Simulation summary

Li4MoO5 in P-1, No. 2
functional: a learned potential, at 300 K with vibrations, on a structure that the potential relaxed and DFT didn't
volume at 300 K from a machine-learned potential including vibrational effects: 8.93 Å³/atom
experiment: volume = 8.91 Å³/atom (diffraction)

As2CdTe5Tl2 in R3m, No. 160
functional: r2SCANh
E_f: -0.18 eV atom⁻¹

beta-PbO in Pbcm
functional: DFT-HSE06
calculated electronic band gap: 2.96 eV
experiment: band gap = 2.8 eV (massicot)

Li3Pt2H3 in I4/mmm
functional: DFT-PBEsol
cell volume per atom: 9.6 Å³/atom

HgTaF6 in C2/m
functional: an optimally tuned hybrid (PBE-based, with a spin-orbit correction)
calculated Eg^dir − Eg (optimally tuned hybrid): 0.02 eV

O10Pb2RbTa3 in Amm2, No. 38
functional: r2SCAN, averaged at 300 K
average hole effective mass: 0.87 m₀

Ga2GeO5 in C2/c
functional: r2SCAN, averaged at 300 K
average hole effective mass: 2.80 m₀

potassium bismuth disulfide in P63/mmc, No. 194
functional: r2SCAN+rVV10
cell volume per atom: 26.9 Å³/atom
experiment: KBiS2 (R-3m): volume = 27.18 Å³/atom (293 K, diffraction)

BaOP2Ti2 in P4/mmm, No. 123
functional: r2SCAN, for the best-conducting or the mean polarisation
remark: above a zero of ε1 at 0.58 eV that is too damped to count
first plasmon energy Ep (best-conducting or mean polarisation): 11.43 eV

CsLiWO4 in P213, no spin
functional: DFT-r2SCAN
E_f: -2.42 eV atom⁻¹

calcite-type FeBO3 in R-3c
functional: DFT-r2SCAN
total magnetic moment per atom: 0.00 μ_B/atom

2H-tungsten sulfide selenide in P63mc, No. 186
functional: DFT-r2SCAN
conduction-band density of states effective mass: 1.71 m₀
lightest principal electron mass: 0.49 m₀
heaviest principal electron mass: 0.55 m₀
energy separation to the next conduction band at the CBM: 0.83 eV
valence-band DOS effective mass: 0.75 m₀
minimum eigenvalue of the hole effective-mass tensor: 0.68 m₀

LiSrP in P-6m2
functional: DFT-HSE06
remark: without LO-TO splitting
highest optical phonon frequency at Γ: 429 cm⁻¹

Li2Mo2N4Zn in R-3m, No. 166
functional: DFT-r2SCAN
cell volume per atom: 9.2 Å³/atom

AsHHgO5Zn in Pnma, No. 62
functional: DFT-r2SCAN
ε_elec from r2SCAN: 3.87

BrTeY in Pmmn, No. 59
functional: r2SCAN+rVV10
calculated Eg^dir: 1.73 eV

strontium cerium oxide in Pnma, No. 62
functional: DFT-r2SCAN
total magnetic moment per atom: 0.00 μ_B/atom

AlC2N3Te in Pmmn
functional: r2SCAN+D4
total magnetic moment per atom: 0.00 μ_B/atom

Ca2ZnTe in Fm-3m
functional: r2SCAN+rVV10, for the best-conducting or the mean polarisation
first plasmon energy Ep (best-conducting or mean polarisation): 3.65 eV

1T-Sc2CCl2 in P-3m1
functional: r2SCAN+D4
minimum energy spacing between the highest and second-highest valence bands near the band edge: 0.00 eV
minimum eigenvalue of the hole effective-mass tensor: 1.30 m₀
energy separation to the next band at the valence band maximum: 0.00 eV
average in-plane electron effective mass: 0.45 m₀

F6KSr3 in R-3m, No. 166
functional: rev-vdW-DF2
E_f: -3.61 eV atom⁻¹

stannous oxide in Pmc21, No. 26, gap: HSE06, wavelength: 589, thickness: 500
functional: r2SCAN with independent particles and HSE06's gap
high-frequency dielectric constant ε∞ in the independent-particle approximation: 6.67

RuP in Pnma
functional: DFT-r2SCAN
total magnetic moment per atom: 0.00 μ_B/atom

F5RbSi in R32, No. 155
functional: DFT-r2SCAN
total magnetic moment per atom: 0.00 μ_B/atom